First-principles data

At the PBEsol level, NaFeAs [No. 129] (-2.4% biaxial strain in the (001) plane) shows a cell length a of 3.775 Å, a c-axis lattice parameter of 7.025 Å, a crystal density of 5.102 g/cm³, a mean nearest-neighbour distance of 2.502 Å, a minimum distance from Fe to its nearest neighbors of 2.302 Å and a maximum first-shell bond length around iron of 2.302 Å. Measurements on unstrained NaFeAs (tetragonal, P4/nmm) find a = 3.949, c = 7.04 Å (powder, diffraction).

According to PBE, Zr2OsCu [No. 123] (+0.8% uniaxial strain along [110]) has a cell volume per atom of 17.7 Å3/atom.

At the PBEsol level, C11b WSi2 shows an E_f of -0.45 eV per atom. In the lab, it shows a formation enthalpy of -94.1 kJ/mol (298 K).

According to PBE, BiVSi2S2 [P4mm] has a magnetization M of 0.16 μB/atom.

According to PBE, CeNi4Cd [No. 216] (remark: without LO-TO splitting) has a highest phonon wavenumber at q = 0 (without LO–TO splitting) of 283 1/cm.

At the r2SCAN level, ReMoO6 [No. 65] (remark: doubtful) shows a density of electronic states g(E) within roughly 0.4 eV on either side of the Fermi level of 0.215 states/eV per atom.

At the PBE+D3(BJ) level, RbNaO8Cl2 [No. 160] shows a calculated E_g of 4.53 eV.

At the PBEsol level, PbGe [No. 119] (on the lattice of SnGe) shows a density of electronic states g(E) within roughly 0.2 eV on either side of the Fermi level of 0.437 states/eV per atom and an average Fermi velocity of 12.69 10⁵ m/s.

At the GW (G₀W₀@PBE) level, cubic perovskite CaSnO3 [No. 221] shows a calculated E_g (direct) of 4.560 eV.

At the GLLB-SC level, Sn2HfS6 [No. 164] (-1% biaxial strain in the (0001) plane) shows an electron band mass of 0.53 mₑ.

According to PBE, HgAlInO2Se2 [C2] has a cell volume per atom of 23.8 Å3/atom.

At the SevenNet-0 (machine-learned potential) level, PbSi3C4 [No. 160] shows a softest optical mode frequency at q = 0 (negative if unstable) of 45.29 1/cm.

At the PET-OMAD-S (machine-learned potential) level, Hf2CSi [No. 166] shows an elastic stiffness c44 of 81.83 GPa.

According to MACE-MPA-0 (machine-learned potential), Sc3TlN [No. 221] has an E_f of -1.08 eV per atom.

At the PET-OMat-S (machine-learned potential) level, Zr3CN [No. 148] (-3% biaxial strain in the (0001) plane) shows an energy difference ΔE with respect to the unstrained lattice of 29.65 meV atom⁻¹ and an average in-plane normal stress (+ tensile, − compressive) of -11.08 GPa.

At the GFN1-xTB (tight binding) level, InN [P-6m2] (started as P-6m2) (remark: doubtful: it relaxed to a cell whose proportions differ from the given one's by over 8%) shows a cell volume per atom of 16.8 Å3/atom. Experiment gives InN (P63mc) a volume of 15.39 Å³/atom (diffraction).